formula, symmetry, case, functional, remark, result, experimental value
FeNiB2, #38, uniaxial strain ε = -1% along [010], MACE-MPA-0 (machine-learned potential), -, V/N 7.8 Å3/atom, -
MgZnO2, P3m1, -3% biaxial strain in the (0001) plane, PBEsol, -, calculated energy gap 1.70 eV, "MgZnO2 (alloy, P63mc): band gap = 4.5 eV (film)"
ordered HgS0.5Se0.5, #156, -, r2SCAN, -, formation enthalpy -0.26 eV per atom, -
CoCuIn3, P3m1, -, LDA, doubtful: it includes the strain energy of another functional's geometry, formation enthalpy -0.02 eV per atom, -
TaSi3CGe3, #8, -, GFN1-xTB (tight binding), without LO-TO splitting, highest Γ-point phonon frequency 688 1/cm, -
ordered Ge0.2Si0.8C, #160, at a pressure of 0.5 GPa, GFN1-xTB (tight binding), -, average DOS within approximately ±0.2 eV of the Fermi level 0.193 states/eV per atom, -
Pb2ScNbO6 (lead scandium niobate), #123, -, PBEsol, -, V/N 13.3 Å3/atom, -
diamond cubic silicon, -, -, r2SCAN+rVV10, -, V/N 20.0 Å3/atom, "volume = 20.02 Å³/atom (298 K, diffraction)"
MnO (manganese(II) oxide), #12, -, PBE, -, crystallographic density Dx 5.563 g/cm3; average nearest-neighbor distance 1.987 angstrom; unit-cell parameter a 9.478 angstrom; b-axis lattice constant 3.979 angstrom; unit cell dimension c 5.956 angstrom; β (conventional cell) 109.5 deg, "MnO (Fm-3m): density = 5.39 g/cm³ (single crystal, 298 K)"
wurtzite ZnTe, P63mc, -, PBE, without LO-TO splitting, highest Γ-point phonon frequency 170 1/cm, ZnTe (F-43m): highest zone-centre phonon = 176.8 cm⁻¹ (inelastic neutron scattering at room temperature)
Sb2Te3 (antimony(III) telluride), -, 2D sheet, HSE06@PBE, -, valence band maximum below the vacuum level 4.99 eV, -
CaV2O6 (calcium metavanadate), #12, -, PBEsol, -, calculated min. direct gap 2.817 eV, -
Ba4BiAs, #63, "(100) biaxial strain, ε = +2.25%", WC, -, V/N 40.7 Å3/atom, -
Sn2C3Si3, #6, -, LDA, -, formation enthalpy 0.74 eV per atom, -
cubic potassium bismuthide, -, -, SevenNet-0 (machine-learned potential), -, V/N 41.8 Å3/atom, K3Bi (P63/mmc): volume = 45.17 Å³/atom (diffraction)
ordered Ba0.5Sr0.5HfO3, #123, under +2.25% shear between [001] and [110], PBE, -, total energy per atom referenced to zero strain 1.950 meV atom⁻¹; shear component of the stress tensor 1.916 GPa, -